Simulation summary

| crystal | symmetry | system | theory | remark | result | measured |
|---|---|---|---|---|---|---|
| chalcopyrite CuGaS2 | I-42d | - | OFR2 | - | elastic stiffness constant C33 123 GPa; elastic stiffness constant C44 51.4 GPa; elastic stiffness constant C66 51.8 GPa | - |
| chromium boride (Cr3B4) | Immm | - | HSE06+D3 | - | spin contribution to the Cr magnetic moment 2.22 μ_B | - |
| cubic BAs | F-43m | - | SCAN | - | bulk modulus K 143 GPa | bulk modulus 148 GPa (cubic) |
| cubic RbBH4 | F-43m | - | PBE | - | shear modulus (isotropic average) 7.17 GPa; E (polycrystalline average) 17.9 GPa; Poisson's ratio of a randomly oriented polycrystal 0.251; elastic stiffness constant C11 26.5 GPa; elastic stiffness constant C12 4.7 GPa; elastic stiffness constant C13 4.7 GPa | - |
| AgAlTe2 | I-42d | on the r2SCAN+rVV10 structure | HSE06 | - | calculated E_gap 2.1 eV | band gap 2.35 eV |
| gadolinium scandium sulfide (GdScS3) | Pnma | - | HSE06 | in its own antiferromagnetic order | magnetic moment 0.0 μB per atom | - |
| LiCrGe2O6 pyroxene | - | - | PBE | - | volume per atom 11 Å3/atom | volume 10.79 Å³/atom (295 K, diffraction) |
| olivine LiFePO4 | - | - | HSE06 | - | spin contribution to the Fe magnetic moment 3.46 μ_B | ordered moment 4.09 μB (olivine, orthorhombic, for Fe, quoted from earlier work) |
| Na3VB6O13 | P212121 | - | r2SCAN0 | - | unit-cell edge length a 7.625 angstrom; cell parameter along the b axis 10.129 angstrom; c-axis length 12.417 angstrom | a = 7.736, b = 10.188, c = 12.57 Å (273 K, diffraction, on the paper's own axes) |
| Na2In2GeS6 | Cc | - | SCAN | - | calculated E_gap 2.7 eV | band gap 3.17 eV (powder, 298 K, UV-vis diffuse reflectance) |
| sillenite-type Bi12TiO20 | - | - | rev-vdW-DF2 | - | unit-cell edge length a 10.216 angstrom | a = 10.188 Å (X-ray diffraction) |
| rock-salt BaS | - | - | SCAN | - | volume per atom 33 Å3/atom | volume 32.58 Å³/atom (diffraction) |
| cesium gadolinium cadmium selenide (CsGdCdSe3) | Cmcm | - | vdW-DF2 | - | E_form -1.4 eV/atom | - |
| molybdenum fluoride (MoF5) | C2/m | - | BEEF-vdW, with its ensemble's spread | - | E_form -2.6 eV/atom | formation enthalpy -1385 kJ/mol |
| 1T-FeI2 | - | - | PBE | - | unit-cell edge length a 4.022 angstrom; c-axis length 7.588 angstrom | a = 4.05, c = 6.76 Å (CdI2 type (C6)) |
| Cs-I | - | - | r2SCAN | - | volume per atom 124 Å3/atom | volume 111.66 Å³/atom (78 K, diffraction) |
| Cs2W3O9(TeO3) | P63 | - | r2SCAN+D4 | - | volume per atom 16 Å3/atom | volume 16.03 Å³/atom (296 K, diffraction) |
| intermetallic ScCo2 | Fd-3m | - | r2SCANh | in its own antiferromagnetic order | magnetic moment 0.0 μB per atom | - |
| zinc chromium selenide (ZnCr2Se4) | Fd-3m | - | r2SCANh | - | calculated E_gap 1.3 eV | optical gap 1.28 eV (at room temperature, by optical measurement, on a single crystal) |
| L12 TiRh3 | - | - | HSE06 | - | θ_D 524 K | Debye temperature 526 K (calorimetric) |
| alpha-Cd3P2 | - | - | rev-vdW-DF2 | - | unit-cell edge length a 8.796 angstrom; c-axis length 12.353 angstrom | a = 8.75 Å (tetragonal) |
| rock-salt LiBr | - | - | PBE0 | - | calculated E_gap 6.9 eV | band gap 7.9 eV |
| barium indium oxide (BaIn2O4) | P21/c | - | vdW-DF2 | - | unit-cell edge length a 10.719 angstrom; cell parameter along the b axis 6.027 angstrom; c-axis length 14.935 angstrom; angle between the a and c axes 109.93 deg | - |
| ErPdBi | F-43m | - | vdW-DF2 | - | volume per atom 27 Å3/atom | - |
| CsSmGeSe4 | P212121 | - | vdW-DF3-opt2 | - | volume per atom 31 Å3/atom | volume 31.04 Å³/atom (298 K, diffraction) |
| lanthanum iron antimonide (LaFe4Sb12) | Im-3 | - | r2SCAN+D3 | - | shear modulus (isotropic average) 67.6 GPa; E (polycrystalline average) 161 GPa; Poisson's ratio of a randomly oriented polycrystal 0.187; elastic stiffness constant C11 205 GPa; elastic stiffness constant C12 25.8 GPa; elastic stiffness constant C13 25.8 GPa | shear modulus 57 GPa (skutterudite, 298 K, 99% dense), Young's modulus 141 GPa (ultrasound and nanoindentation), Poisson's ratio 0.23 (skutterudite, 298 K, 99% dense) |
| LiMnPO4 | Pnma | - | PBE0 | in its own antiferromagnetic order | magnetic moment 0.0 μB per atom | - |
| wolframite NiWO4 | - | r2SCAN+rVV10 optimized structure | HSE06 | on the structure from r²SCAN+rVV10, of the electrons alone, at long wavelengths | index of refraction (n) 2.24; birefringence Δn 0.125 | - |
| spinel CdCr2O4 | - | - | PBEsol | - | static k value 12 | - |
| fcc Cu | - | - | PBE+D3 | - | bulk modulus K 167 GPa | bulk modulus 140 GPa (fcc) |
| buetschliite (K2Ca(CO3)2) | - | - | vdW-DF3-opt2 | - | volume per atom 14 Å3/atom | volume 13.76 Å³/atom (diffraction) |
| V | Im-3m | - | r2SCAN+D4 | - | magnetic moment 0.0 μB per atom | - |